V2CS2 (Cmmm), no spin by r²SCAN => crystallographic density D_x 3.88 g cm⁻³, cohesive energy (E_coh) 5.06 eV/atom, electronic density of states at the Fermi level N(E_F) 0.707 per eV per atom
Pt4Sn3Ge (P6_3/mmc) by r²SCAN => average volume per atom 20 Å³/atom
4H-SnS2 (P63mc) by HSE06 => computed minimum direct band gap 2.39 eV [measured: SnS2 (P-3m1): smallest direct gap = 2.88 eV (optical measurement)]
Ba4CrTiS8 (Pmc2_1) by r²SCAN => crystallographic density D_x 3.93 g cm⁻³, E_hull (compound itself excluded from the hull) 20 meV atom⁻¹, cohesive energy (E_coh) 4.79 eV/atom
Lu3CuGeS7 (P6_3), (10-10)-oriented surface by r²SCAN => surface energy σ 0.7 J m⁻²
wurtzite-derived BeCN2 by r²SCAN => formation energy -0.5 eV/atom
RbSiF5 (P2_1/c) by HSE06 => computed minimum direct band gap 10.10 eV
TiSi3C4 (R3m), (01-18)-oriented surface by r²SCAN (remark: may be polar) => surface energy σ 2.9 J m⁻²